Computed values

Hg₅GaP₂O (space group P1̄, triclinic); r2SCAN+rVV10; ΔEf: -0.40 eV/atom
Ca₂AsI (space group R3̄m, rhombohedral); HSE; volume per atom: 31.3 Å3/atom [experiment: volume 31.10 Å³/atom (diffraction)]
LiTlBr4 (space group I-4), (123) surface; r2SCAN+rVV10; surface energy per unit area: 0.22 J m-2
CuGa₃P₂S₂ (space group P4̄m2, tetragonal); r2SCAN+rVV10; volume per atom: 19.2 Å3/atom
KNbAs₂ (space group C2/c, monoclinic); r²SCAN; ΔEf: -0.39 eV/atom
VF₄ (space group I4/mmm, tetragonal); r2SCAN+U+rVV10; magnetization M: 0.00 μB/atom
TiMo₄Fe₃ (space group R3̄m, rhombohedral); GGA-PBEsol; volume per atom: 13.6 Å3/atom
Ba₃Nb₂Mo₂O₁₂ (space group I4̄2d, tetragonal); GGA-PBEsol; magnetization M: 0.00 μB/atom
VCr₂Cu (space group P2₁/m, monoclinic); r²SCAN; density: 7.15 g/cm3; decomposition energy ΔEd (compound minus competing phases): 13 meV atom⁻¹; energy of cohesion: 3.87 eV/atom; electronic DOS g(EF): 0.47 per eV per atom
NiSc2O4 (space group Fd-3m); r2SCAN+U; magnetization M: 0.00 μB/atom
Ca₃CuO₄ (space group Pmmm, orthorhombic); HSE; calculated smallest direct band-gap energy Eg,dir: 3.61 eV
Al₂B₅ (space group C2/m, monoclinic); r²SCAN; ΔEf: -0.03 eV/atom
Mo₄CP₂ (space group Pbam, orthorhombic), (120) facet; r²SCAN; surface energy per unit area: 1.96 J m-2
CuNi2O3 (space group C2/c); r2SCAN+U; density: 6.78 g/cm3; decomposition energy ΔEd (compound minus competing phases): 41 meV atom⁻¹
NaZnAlN₂ (space group P2/m, monoclinic); r²SCAN; calculated smallest direct band-gap energy Eg,dir: 1.87 eV
V3Fe5Zn2 (space group P4/mmm); r²SCAN; density: 7.34 g/cm3; decomposition energy ΔEd (compound minus competing phases): 24 meV atom⁻¹; energy of cohesion: 4.12 eV/atom; electronic DOS g(EF): 0.40 per eV per atom